Calculated properties

Calculations on Cl6MnSn2 (P42/mnm, tetragonal) with r²SCAN+U+rVV10 yield a me* of 1.20 m_0.

Calculations on AmKO4 (C2/c, monoclinic) with DFT-HSE06 yield a computed bandgap of 1.43 eV.

With r²SCAN+U, we obtain for Li2VBr4 (Cmmm) a density of states effective mass for electrons of 4.0 m_0, a NC (300 K) of 2e+20 per cm³, a splitting between the lowest CB and the next like-spin CB of 0.13 eV, a hole effective mass of 7.6 m_0, a DOS effective mass m*_DOS (holes) of 12 m_0 and an effective DOS Nv (T = 300 K) of 1.1e+21 per cm³.

With DFT-r2SCAN, we obtain for Hf2Zn (I4/mcm, tetragonal) an EFG tensor eigenvalue Vzz for Hf of 12.4 ×10²¹ V/m², a (Vxx − Vyy)/Vzz at the Hf site of 0.56, a Hf quadrupolar coupling magnitude of 1008 MHz, a highest NQR transition frequency for Hf of 209 MHz, an EFG tensor eigenvalue Vzz for Zn of 5.59 ×10²¹ V/m² and a (Vxx − Vyy)/Vzz at the Zn site of 0.00.

Calculations on Co2PtZr5 (I4/mcm, tetragonal) with DFT-r2SCAN yield a resistivity–mean free path product along the worst axis of 26.7 ×10⁻¹⁶ Ω m².

With DFT-r2SCAN, we obtain for GeMn2Rh (F-43m, cubic) a PDOS(EF) of manganese 3d orbitals per eV per atom of Mn of 0.36, a PDOS(EF) of rhodium 4d orbitals per eV per atom of Rh of 0.41, a PDOS(EF) of germanium 4s orbitals per eV per atom of Ge of 0.043 and a PDOS(EF) of germanium 4p orbitals per eV per atom of Ge of 0.31.

Calculations on Cu2In2Sr (C2/m, monoclinic) with DFT-r2SCAN yield an EFG tensor eigenvalue Vzz for Sr of -5.15 ×10²¹ V/m², a (Vxx − Vyy)/Vzz at the Sr site of 0.89, a Sr quadrupolar coupling magnitude of 38.0 MHz, a highest NQR transition frequency for Sr of 5.91 MHz, an EFG tensor eigenvalue Vzz for Cu of 5.01 ×10²¹ V/m² and a (Vxx − Vyy)/Vzz at the Cu site of 0.17.

With r²SCAN+rVV10, we obtain for C14H15ClN2 (P21, monoclinic) a density of states effective mass for electrons of 13 m_0, a NC (300 K) of 1.2e+21 per cm³, an energy of the next conduction band above the lowest one of 0.00 eV, a hole effective mass of 8.1 m_0, a DOS effective mass m*_DOS (holes) of 6.0 m_0 and an effective DOS Nv (T = 300 K) of 3.7e+20 per cm³.

Calculations on Pr2Mo4O15 (P-1) with DFT-HSE06 (remark: 4f levels left out) yield a computed minimum vertical gap between the valence and conduction bands of 4.44 eV.

Calculations on Y2PdSn (P21/m) with DFT-r2SCAN yield a computed bandgap of 0.00 eV.

Calculations on NaCl3 (sodium trichloride) (Pnma, orthorhombic) with DFT-HSE06 yield a computed bandgap of 3.96 eV.

With r²SCAN+U, we obtain for FeO6Pd3 (Cmmm, orthorhombic) a shear modulus of 70.2 GPa, an elastic modulus of 189 GPa, a negative ratio of transverse to axial strain of 0.34, a ρ_calc of 7.10 g/cm³, an inverse volume compressibility of 201 GPa and a universal anisotropy factor AU of 1.3.

Calculations on MnNi2S6 (C2/m, monoclinic) with r²SCAN+rVV10 yield a Mn quadrupolar coupling magnitude of 8.09 MHz and a highest NQR transition frequency for Mn of 2.27 MHz.

With r²SCAN+rVV10, we obtain for BrH2LuO2 (Pnma, orthorhombic) an E_above_hull of 0.0 meV per atom, a cohesive energy Ec of 4.92 eV/atom and a ρ_calc of 6.61 g/cm³.

With r²SCAN+U+rVV10, we obtain for Br8K3MnRb3 (R-3m, rhombohedral) a me* of 0.44 m_0.

Calculations on Eu3MgO9Ta2 (P-3m1, trigonal) with r²SCAN shifted to the HSE06 gap yield a computed onset–gap separation (E_onset − E_gap) of 0.04 eV, a direct absorption edge (α = 10 μm⁻¹) of 2.33 eV, a direct absorption coefficient at 589 nm of 2.1 per μm and a theoretical maximum power conversion efficiency of a 0.5 μm thick solar cell from direct absorption of 21.2 %.

With DFT-r2SCAN, we obtain for At2Bi3LiO4 (Amm2, orthorhombic) an energy separation ΔE to the next valence band of 0.17 eV.

Calculations on Na3ScSe6Tm2 (C2/m, monoclinic) with r²SCAN shifted to the HSE06 gap yield an index of refraction at 589 nm for light polarized perpendicular to the ab-plane of 2.40, an index of refraction along b at a wavelength of 589 nm of 2.61 and a RI at 589 nm (along a) of 2.61.

With r²SCAN+rVV10, we obtain for FrI2K (R-3m, rhombohedral) an E_above_hull of 38 meV per atom, a ρ_calc of 4.22 g/cm³ and an E_form (SOC) of -1.669 eV/atom.

With DFT-r2SCAN, we obtain for H2O8Se2Zn (P21/c, monoclinic) an energy separation ΔE to the next valence band of 0.00 eV.

With DFT-r2SCAN, we obtain for B2GaNi8 (C2/m, monoclinic) a resistivity–mean free path product along the worst axis of 13.6 ×10⁻¹⁶ Ω m².

With DFT-r2SCAN, we obtain for GaRu6Zr5 (Immm, orthorhombic) a lightness in the CIE L*a*b* color space of 76, a redness (a*) of 2, a yellowness (b*) of -1 and a C* of 2.

Calculations on CrRu5Zr6 (Immm, orthorhombic) with DFT-r2SCAN yield an EFG tensor eigenvalue Vzz for Cr of 0.64 ×10²¹ V/m², a (Vxx − Vyy)/Vzz at the Cr site of 0.38, a Cr quadrupolar coupling magnitude of 2.31 MHz and a highest NQR transition frequency for Cr of 1.18 MHz.

With DFT-r2SCAN, we obtain for AlNi9Sb2 (P4/mmm, tetragonal) an atomic volume of 12.0 Å3/atom.

Calculations on K2Po (Fm-3m) with r²SCAN+rVV10 yield an E_above_hull of 5 meV per atom, a cohesive energy Ec of 2.49 eV/atom, a ρ_calc of 3.34 g/cm³ and an E_form (SOC) of -0.997 eV/atom.

Calculations on 99Ru Mössbauer spectroscopy of MnRu5Si4 (P4/mmm, tetragonal) with DFT-r2SCAN yield a mean IS (vs. metallic Ru) of -0.39 mm/s.

Calculations on Sr2Cu(OH)6 (strontium hexahydroxocuprate(II)) (P21/c, monoclinic) with DFT-r2SCAN yield an elastic stiffness constant C46 of 1.9 GPa.

With DFT-r2SCAN, we obtain for Cs2B6H6 (Fm-3m) an atomic volume of 15.7 Å3/atom. Experimentally, Cs2B6H6 (Fm-3m) has a volume of 15.62 Å³/atom (diffraction).

Calculations on As3Ca2GaRh4 (P-4m2, tetragonal) with DFT-r2SCAN yield an interband contribution to ε2 at 0.5 eV of 64, an interband contribution to ε2 at 0.75 eV of 54, an interband contribution to ε2 at 1 eV of 37, an interband contribution to ε2 at 1.25 eV of 31, an interband contribution to ε2 at 1.5 eV of 20 and an interband contribution to ε2 at 2 eV of 13.

With DFT-r2SCAN, we obtain for Al2MoV5 (I4/mmm, tetragonal) a volume-normalized absorption cross section of a small nanosphere in water (400–700 nm) of 10 μm²/μm³ and a volume-normalized absorption cross section of a small nanosphere in water (700–1350 nm) of 2.7 μm²/μm³.

Calculations on C4H12F2Ga2N2O8P2 (P-1) with r²SCAN+rVV10 yield a Bader partial charge averaged over N sites of -1.11 e, a Bader partial charge averaged over H sites of 0.23 e, a Bader partial charge averaged over Ga sites of 2.10 e, a Bader partial charge averaged over C sites of 0.29 e, a Bader partial charge averaged over P sites of 3.89 e and a Bader partial charge averaged over O sites of -1.52 e.

Calculations on BaPRbSe4 (P21/m, monoclinic) with r²SCAN+rVV10 yield an E_above_hull of 0.0 meV per atom, a cohesive energy Ec of 3.72 eV/atom and a ρ_calc of 4.30 g/cm³.